crystal & symmetry & case & measured & functional & result \\
\hline
Gd3Ga5O12 garnet & - & - & longitudinal speed of sound 6.4 km/s (garnet, single crystal, 293 K, Hill average of single-crystal constants, adiabatic, ultrasonic pulse), transverse speed of sound 3.529 km/s (garnet, single crystal, 298 K, Hill average of single-crystal constants, adiabatic, ultrasonic pulse), Debye temperature 515 K (garnet, from elastic constants) & vdW-DF2 & longitudinal sound speed 5.99 km/s; shear wave velocity 3.33 km/s; Debye temperature θD 471 K \\
cubic Cs2KMnF6 & #225 & - & a = 9.067 Å (single crystal, single-crystal X-ray diffraction) & BLYP & unit-cell parameter a 9.307 Å \\
tetragonal MnNi & #123 & - & MnNi (L1_0, P4/mmm): ordered moment 3.8 μB (for Mn) & PBE+D3 & spin moment per Mn atom 2.96 μB; spin moment per Ni atom 0.00 μB \\
Na2In2GeS6 & Cc & on the r2SCAN+rVV10 structure & band gap 3.17 eV (powder, 298 K, UV-vis diffuse reflectance) & B3LYP & calculated band-gap energy 3.66 eV \\